Simulation summary

With optB86b-vdW, we obtain for B2 RuAl [Pm-3m] a volume of 13.4 A^3/atom. Experimentally, RuAl (Pm-3m) has a volume of 13.39 Å³/atom (diffraction). Calculations on B2 MgLa [No. 221] with LDA yield a volume of 28.7 A^3/atom. In the lab, MgLa (Pm-3m) shows a volume of 31.17 Å³/atom (diffraction). Calculations on Sc₃PbC [No. 221] with rev-vdW-DF2 yield a volume of 18.8 A^3/atom. Calculations on alpha-Ti [P63/mmc] with r2SCAN yield a volume of 17.3 A^3/atom. When it is measured, the volume is 17.64 Å³/atom (diffraction).